Q: What does r2SCAN give for orthorhombic Ca3Ag2Sn3 (Cmcm)?
A: The K_0 is 51 GPa.

Task: estimate the r2SCAN result for Sc5SbTe4 (R-3m).
Answer: K_0 68 GPa

Task: estimate the r2SCAN result for orthorhombic MnOs (Pmma).
Answer: K_0 209 GPa

Q: What does r²SCAN+rVV10 give for rhombohedral SrCu3Se3 (R-3)?
A: The K_0 is 56 GPa.

Task: estimate the r²SCAN+rVV10 result for wolframite-type ScTaO4.
Answer: K_0 191 GPa

Task: estimate the r2SCAN result for tetragonal Ag2GaBS4 (I-4).
Answer: K_0 81 GPa

Q: What does r2SCAN give for Sr3CaO4 (Cmmm)?
A: The K_0 is 98 GPa.

Q: What does r2SCAN give for tetragonal Pd7AuAs2 (I4/mmm)?
A: The K_0 is 158 GPa.

Q: What does r2SCAN give for orthorhombic ThFe2SiC (Cmcm)?
A: The K_0 is 144 GPa.

Q: What does r²SCAN+rVV10 give for orthorhombic K2SiAs2 (Ibam)?
A: The K_0 is 26 GPa.

Task: estimate the r2SCAN result for PbSc2S4 (Pnma).
Answer: K_0 74 GPa

Task: estimate the r2SCAN result for MoCr7 (R-3m).
Answer: K_0 118 GPa

Q: What does r²SCAN+rVV10 give for hexagonal Ca(SH)I (P6_3mc)?
A: The K_0 is 19 GPa.

Task: estimate the r2SCAN result for SrPdAs (P63/mmc).
Answer: K_0 71 GPa

Task: estimate the r²SCAN+rVV10 result for rhombohedral K4BeP2 (R-3m).
Answer: K_0 20 GPa

Task: estimate the r2SCAN result for A15 Mo3Pt (Pm-3n).
Answer: K_0 282 GPa

Task: estimate the r²SCAN+rVV10 result for hexagonal MnAl3 (P6_3/mmc).
Answer: K_0 96 GPa

Q: What does r2SCAN give for orthorhombic RbSeO2F (Pnma)?
A: The K_0 is 16 GPa.

Q: What does r2SCAN give for triclinic Zr3V4Fe2 (P-1)?
A: The K_0 is 120 GPa.

Task: estimate the r2SCAN result for ErCu2Ga2 (I4/mmm).
Answer: K_0 106 GPa

Task: estimate the r2SCAN result for monoclinic Sc3PdGa3 (C2/m).
Answer: K_0 94 GPa

Q: What does r2SCAN give for La3Rh2Ge3 (Cmcm)?
A: The K_0 is 78 GPa.

Q: What does r2SCAN give for trigonal MgMn2As2 (P-3m1)?
A: The K_0 is 63 GPa.

Q: What does r2SCAN give for Hg2CdS3 (Cc)?
A: The K_0 is 59 GPa.

Q: What does r²SCAN+rVV10 give for zinc-blende BeS (F-43m)?
A: The K_0 is 99 GPa.
In the lab, it shows a bulk modulus of 105 GPa.

Q: What does r2SCAN give for α-B2O3?
A: The K_0 is 51 GPa.
As measured, B2O3 (amorphous) has a bulk modulus of 12.83 GPa (adiabatic, from measured elastic constants, Brillouin scattering).

Q: What does r²SCAN+rVV10 give for zinc-blende ZnS?
A: The K_0 is 81 GPa.
Experimentally, it has a bulk modulus of 78 GPa (cubic, polycrystal, 293 K).

Task: estimate the r2SCAN result for orthorhombic Sr3Bi2O (Cmcm).
Answer: K_0 37 GPa

Q: What does r²SCAN+rVV10 give for cubic K2TeCl6 (Fm-3m)?
A: The K_0 is 19 GPa.

Q: What does r2SCAN give for cristobalite-type BAsO4 (I-4)?
A: The K_0 is 58 GPa.
When it is measured, the bulk modulus is 49 GPa (powder, high-pressure X-ray diffraction).

Q: What does r2SCAN give for Y2ZrN3 (Immm)?
A: The K_0 is 199 GPa.

Task: estimate the r²SCAN+rVV10 result for tetragonal AgCuHgSiS4 (I-4).
Answer: K_0 76 GPa